Calculated properties

Crystal; Symmetry; measured; Functional; Result
Co1 Fe2 Ni1 O12 Sr4; R3m, no. 160; -; r²SCAN; "maximum local magnetic moment 2.79 Bohr magnetons; saturation magnetic polarisation Js 0.00 T; magnitude of the spin polarisation of the Fermi-level density of states 0.0 %; energetic preference for ferromagnetism over the lowest-lying alternative ordering -24 meV per magnetic atom"
gamma-CuBr; F-43m; volume = 23.03 Å³/atom (diffraction); vdW-DF-cx; atomic volume 22 Å³ per atom
Ag5BeF4; P4/n; -; r²SCAN; atomic volume 15 Å³ per atom
Co3Rh4Ga; Im-3m; -; r²SCAN; magnetic moment 1.2 Bohr magnetons per atom